Simulation summary

compound, space group, expt., functional, result
HfNb2Mo5, I4/mmm, -, DFT (r2SCAN), bulk resistivity at room temperature 5.8 μΩ·cm
NaLiTe, "P-62m, No. 189", NaLiTe (Pnma): volume 25.07 Å³/atom (diffraction), N12, volume 24.1 Å³ per atom